Calculations on cubic Zr<sub>3</sub>ScN<sub>4</sub> in Pm-3m, no. 221 with PET-OMAD-S (machine-learned potential) yield a polycrystalline shear modulus in the Voigt-Reuss-Hill approximation of 155.2 GPa, an E<sub>Hill</sub> of 382.2 GPa, a largest normal-mode wavenumber at the simulation cell's Brillouin-zone center of 527.2 1/cm, a mixing energy relative to ZrN and ScN in the Fm-3m structure of -30.08 meV/atom, a VRH Poisson's ratio of 0.232 and a speed of sound (longitudinal, polycrystalline) of 8.139 km s⁻¹. With vdW-DF-C09, we obtain for NaCl-type ScSe a density of states within about 0.2 eV of the Fermi energy of 0.597 states/eV per atom and a Fermi-surface average of v<sub>F</sub> of 6.619 10⁵ m/s. Calculations on wurtzite CdTe in P63mc with GGA-PBEsol (remark: doubtful) yield a linear thermal expansion coefficient parallel to the c axis at 300 K of 4.812 ×10⁻⁶ K⁻¹. Experiment gives CdTe (F-43m) a linear thermal expansion coefficient of 4.9 10⁻⁶/K (300 K). With GGA-PBEsol, we obtain for cubic CsAu in Pm-3m, no. 221 (uniaxially strained by -3.6% along [001]) a ρ<sub>calc</sub> of 7.657 g/cm³, an average nearest-neighbour interatomic distance of 3.597 angstrom, a minimum first-shell distance around Au of 3.597 angstrom, a distance from gold to the furthest atom in its first coordination sphere of 3.597 angstrom and an average Poisson strain of 1.214 %. Measurements on unstrained CsAu (CsCl type, Pm-3m) find a density of 7.065 g/cm³. Calculations on B1 ZrN ((001) biaxial strain, ε = +2.4%) with PET-OMAD-S (machine-learned potential) yield a cell volume per atom of 12.2 Å³ per atom. In the lab, unstrained ZrN (Fm-3m) shows a volume of 11.99 Å³/atom (diffraction). With GGA-PBEsol, we obtain for rhombohedral CdZnTe<sub>2</sub> in R3m, no. 160 a theoretical minimum direct band gap of 0.707 eV. Calculations on ZnGeN2 in R-3m (-1.2% biaxial strain in the (0001) plane) with PET-OMat-S (machine-learned potential) yield a cell volume per atom of 9.7 Å³ per atom. Experimentally, unstrained ZnGeN2 (Pna21) has a volume of 11.40 Å³/atom (diffraction). Calculations on rhombohedral AlBN<sub>2</sub> in R3m, no. 160 with GGA-PBEsol yield a lattice parameter along the a axis of 2.847 angstrom, a lattice constant c of 14.01 angstrom, a ρ<sub>calc</sub> of 3.333 g/cm³ and an average nearest-neighbour interatomic distance of 1.642 angstrom. With GGA-PBEsol, we obtain for cassiterite (SnO<sub>2</sub>) ((001) biaxial strain, ε = +0.75%) an electron effective mass of 0.18 m_0. Measurements on unstrained SnO2 (P42/mnm) find an electron mass of 0.3 m_e (density-of-states). With LAK, we obtain for tetragonal ScPbSe<sub>2</sub> in P4/mmm, no. 123 a density of states within about 0.4 eV of the Fermi energy of 0.587 states/eV per atom. With PET-MAD-S 1.6 (machine-learned potential), we obtain for hexagonal TaB<sub>2</sub> a polycrystalline shear modulus in the Voigt-Reuss-Hill approximation of 200.2 GPa, an E<sub>Hill</sub> of 474.2 GPa, a stiffness matrix element C11 of 501.5 GPa, a stiffness matrix element C12 of 106.2 GPa, a stiffness matrix element C13 of 158.8 GPa and a stiffness matrix element C33 of 405.2 GPa. In experiments on it, the shear modulus is 228 GPa (powder) and the Young's modulus is 551 GPa. With GGA-PBEsol, we obtain for beta-LiAl in Fd-3m (remark: doubtful: the k-mesh, or the interpolation on it, may be too coarse) a resistivity ρ at 300 K of 34.8 micro-ohm cm. As measured, it has a resistivity of 27 μΩ cm (295 K).